At the HSE06+D3(BJ) level, SeOF2 (P1) (under 1 GPa pressure) (remark: without LO-TO splitting) shows a highest zone-center phonon of 1038 cm⁻¹. At the DFT-PBEsol level, TiIrCo4 (F-43m) shows a magnetic moment of 0.98 μB per atom. At the PET-OMat-S+D3(BJ) (machine-learned potential) level, trigonal Se (P3121) (-1% biaxial strain in the (10-10) plane) shows a mean lattice thermal conductivity at 300 K of 2.782 W/(m K), a lattice thermal conductivity across the c axis at 300 K of 1.806 W/(m K), a lattice thermal conductivity along the c axis at 300 K of 4.733 W/(m K) and a mean lattice thermal conductivity at 300 K with a single isotope of each element of 2.830 W/(m K). In experiments on unstrained Se (A8, P3121), the thermal conductivity is 4.52 W/(m K) (along c). In experiments on unstrained Se (P3121), the thermal conductivity is 2 W/(m K) (298 K). In experiments on unstrained Se (gray (trigonal), P3121), the thermal conductivity is 1.31 W/(m K) (in the basal plane, 298 K). At the DFT-r2SCAN level, Ti2AgAl3 (Cmmm) (+1.5% biaxial strain in the (010) plane, other dimensions held) shows a mean distance to the nearest neighbour of 2.822 Å, a shortest distance from Ag to its first shell of neighbours of 2.826 Å and a longest distance from Ag to its first shell of neighbours of 2.906 Å. At the DFT-r2SCAN level, Mg3CdO4 (Pmmm) (-0.75% uniaxial strain along [100]) shows an energy relative to the unstrained cell of 0.486 meV/atom and a uniaxial stress, positive in tension of -2.007 GPa. According to DFT-HSE06, AgHgSc2Au4Si4 (Imm2) has a calculated band gap of 0.00 eV. According to HSEsol, MgNbPt2 (P4/mmm) (remark: doubtful) has a density of states within about 0.2 eV of the Fermi level of 0.275 states/eV per atom and a mean Fermi velocity of 8.110 10⁵ m/s. At the DFT-PBEsol level, LiTiTe2 (P-3m1) shows a density of states within about 0.2 eV of the Fermi level of 0.551 states/eV per atom, a mean Fermi velocity of 3.040 10⁵ m/s, a spin polarisation near the Fermi level of 19.46 % and a largest spin moment on one atom of 0.500 μB. At the SCAN level, ordered Rb0.75K0.25I (Cmmm) (remark: doubtful: it includes the strain energy of another functional's geometry) shows a formation energy of -1.82 eV per atom. At the DFT-r2SCAN level, Li2TlRhO4 (P2/m) shows a formation energy of -1.30 eV per atom. According to MACE-MPA-0 (machine-learned potential), MgLa3Y2 (P4/mmm) (uniaxially strained by +1.5% along [110]) (remark: without LO-TO splitting) has a highest zone-center phonon of 192 cm⁻¹. According to DFT-PBEsol, K2Na2SiO4 (C2/m) has a lowest optical phonon at the zone centre (negative if imaginary) of -293.6 cm⁻¹. According to DFT-HSE06, CaLaAuCu (Amm2) has a calculated band gap of 0.00 eV. According to SOGGA11, MgGa2SnO6 (P-3m1) (remark: doubtful: it includes the strain energy of another functional's geometry) has a formation energy of -1.54 eV per atom. At the DFT (LDA) level, TaMo3Se7Te (P3m1) shows a density of states within about 0.4 eV of the Fermi level of 0.243 states/eV per atom. At the optB88-vdW level, Cd3Zn2Se3STe (Cm) (remark: doubtful: it includes the strain energy of another functional's geometry) shows an energy of mixing from Cd3Zn2Se4Te and Cd3Zn2S4Te in the Imm2 structure of 0.039 meV/atom. According to DFT (LDA), TaPt2Cu (I4/mmm) has a formation energy of -0.58 eV per atom. According to DFT-HSE06, β-Sn3N4 (P63/m) has a calculated band gap of 1.40 eV. In experiments on Sn3N4 (Fd-3m), the band gap is 1.6 eV (powder, soft X-ray absorption and emission spectroscopy). According to r2SCAN+D3(BJ), Zr2S2SeTe (P3m1) (+0.5% biaxial strain in the (0001) plane) (remark: without LO-TO splitting) has a highest zone-center phonon of 317 cm⁻¹. According to PET-MAD-S 1.6 (machine-learned potential), RhPdZnAl (P4mm) has a formation energy of -0.83 eV per atom. At the DFT-r2SCAN level, In4AlGaP2As4 (Cm) (-1.5% biaxial strain parallel to (001)) shows a lowest optical phonon at the zone centre (negative if imaginary) of 44.43 cm⁻¹. At the DFT-r2SCAN level, InGa3PSb3 (P3m1) shows a formation energy of -0.19 eV per atom. At the SG4 level, SrAg2Ge2 (I4/mmm) shows a volume of 20.8 Å³ per atom. As measured, it has a volume of 21.49 Å³/atom (diffraction). According to DFT-PBEsol, Ti3VC2Si2 (P3m1) has a phonon-limited resistivity at 300 K of 26.7 μΩ cm.